columbite-type NiV2O6, (1 1 1) facet by r2SCAN+U => surface energy 0.81 J/m2
K3AsSe3 [P213] by r2SCAN+rVV10 => energy of formation -1.07 eV/atom
MnPd2 [Pnma], (0 1 3) facet by r2SCAN => surface energy 1.57 J/m2
Cu2SiS3 [Cmc21] by AMSET (on r2SCAN's bands) => mobility of electrons in the cell 200.0 cm²/(V s), mobility of holes in the cell 139.4 cm²/(V s)
Tl2O3 [Ia-3] by r2SCAN => volume 14.9 Å³/atom; vs measured: volume 14.65 Å³/atom (diffraction)
CoTeO4 [P21/c], (1 0 -1) facet by r2SCAN => surface energy 1.08 J/m2
Co3C [Pnma] by r2SCAN => largest atomic moment 1.38 μB, magnetisation 1.27 T, size of the spin polarisation at Fermi level 60 %, lead of parallel spins over the best other order 43 meV per magnetic atom
Ti7Ni3 [P63mc], (10-10) surface, no spin by r2SCAN => work function 3.90 eV
MnAl3 [I4/mmm], start: r²SCAN by G0W0@r2SCAN => quasiparticle weight Z at the Fermi level by G0W0 from r2SCAN 0.68, narrowing of the bands at the Fermi level by G0W0 from r2SCAN 5 %, occupied bandwidth by G0W0 from r2SCAN 11.84 eV
Pt6Si5 [P21/m] by r2SCAN => net moment 0.00 μB/atom
AgAsO2 [P21], (1 0 -1) facet by r2SCAN => surface energy 0.39 J/m2
La2ThH6 [I4/mmm] by r2SCAN => net moment 0.00 μB/atom
LiNbO3-type ZnSnO3 [R3c] by HSE06 => computed band gap 3.15 eV; vs measured: band gap 3.4 eV
Ti3Mo2Si3 [Amm2], (1 0 1) facet by r2SCAN => surface energy 2.09 J/m2
Ni5Sb2 [C2/m] by r2SCAN => bulk modulus 166 GPa
PrPd2P2 [I4/mmm] by r2SCAN (remark: 4f moments left out) => net moment 0.00 μB/atom; vs measured: saturation moment per atom 0.42 μB (ThCr2Si2-type tetragonal, single crystal, 2 K, SQUID magnetization)
B2 FeCo by PBEsol+DMFT at 600 K with a fixed double counting => magnetic ions' share of the states at the poorer edge of the gap by DMFT, taken as 0 if there is no gap or a wide band sets it 0.00 %, mean lasting moment of the Fe atoms by DMFT 2.40 μB
hexagonal VSi2 by r2SCAN => shear modulus 163 GPa, Young's modulus 379 GPa; vs measured: shear modulus 147.9 GPa (single crystal, Hill average of measured single-crystal elastic constants), Young's modulus 342.6 GPa (single crystal, Hill average of measured single-crystal elastic constants)
Hg8Se7S [F-43m] by r2SCAN+rVV10 => volume 28.6 Å³/atom
Hf4BN3 [Pm-3m] by r2SCAN => net moment 0.00 μB/atom
AcBi3S6 [P21/m] by HSE06 with spin-orbit coupling => excess of the least direct gap over the band gap by HSE06 with spin-orbit coupling 0.13 eV, narrowing of HSE06's band gap by spin-orbit coupling 0.68 eV
SrGa2 [P6/mmm] by r2SCAN => computed band gap 0.00 eV
Y2IrO6 [P212121] by r2SCAN => computed band gap 0.99 eV
SrCaF4 [I41/amd] by r2SCAN => shear modulus 38 GPa, Young's modulus 99 GPa
LaIr2Si2 [P4/nmm] by the RPA on formation and cohesion (on r2SCAN's orbitals) => formation energy by the RPA -0.992 eV per atom
rock-salt CsF [Fm-3m], (110) surface by r2SCAN+rVV10 => surface energy 0.33 J/m2
Ga2SnGeSe6 [Fdd2] by r2SCAN => electronic permittivity by r2SCAN 7.57
ReMnIr6 [P4/mmm] by r2SCAN => energy of formation -0.24 eV/atom
FeIr3 [Pm-3m], double counting: fixed, kelvin: 600 by r2SCAN+DMFT at 600 K with a fixed double counting, paramagnetic => paramagnet's gap by DMFT 0.0 eV, mass enhancement by DMFT 1.34, electronic heat capacity coefficient γ by DMFT, per formula unit 12.8 mJ/(mol K²), paramagnet's largest lasting local moment along one axis by DMFT 0.68 μB, largest instantaneous local moment along one axis by DMFT 1.99 μB
K2HgGeTe4 [I-42m] by r2SCAN+rVV10 => shear modulus 12 GPa, Young's modulus 30 GPa
TbRh2Ge2 [I4/mmm], (0 0 1) facet by r2SCAN => work function 2.66 eV
CaIn3 [Pm-3m] by revTPSS => volume 24.8 Å³/atom